HSE06+BSE predicts that rhombohedral rubidium niobate (space group R3m) has a binding energy of the lowest direct exciton of 0.876 eV, an energy of the lowest bright exciton of 4.117 eV and a refractive index at 589 nm with excitons of 2.272.

MS1 gives rhombohedral In$_7$AsSb$_6$ (space group R3m) a density of states within about 0.4 eV of the Fermi level of 0.064 states/eV per atom.

Experiment gives SrZnO2 (Pnma) a band gap of 3.95 eV (nanostructure, optical absorption edge). HSE06 hybrid DFT predicts that SrZnO2 (space group Pnma) has a computed band gap of 3.85 eV.

GGA-PBEsol predicts that Ti4NbCo3 (space group P4/mmm) has a transverse speed of sound in a polycrystal of 2.274 km/s and an elastic Debye temperature of 319.2 K.

r2SCAN0 gives monoclinic InAlBP$_3$ (space group Cm) a computed smallest direct gap of 2.261 eV.

GGA-PBEsol gives rhombohedral ZrAl$_2$B$_6$ (space group R-3m) a density of states within about 0.4 eV of the Fermi level of 0.212 states/eV per atom, a shear modulus (Hill average) of 124.8 GPa, a Young's modulus (Hill average) of 310.4 GPa, a highest zone-centre vibration of the computed cell of 951.5 cm⁻¹, an energy of mixing from ZrB2 and AlB2 in the P6/mmm structure of 103.3 meV/atom and a Poisson's ratio (Hill average) of 0.244.

GGA-PBEsol predicts that hexagonal Zr$_2$ZnC (space group P6$_3$/mmc) has a volume of 16.6 Å³ per atom.

r2SCAN meta-GGA gives antiperovskite Gd$_3$AlC a density of states within about 0.2 eV of the Fermi level of 0.496 states/eV per atom, a spin polarisation near the Fermi level of -31.37 % and a largest spin moment on one atom of 7.016 μB.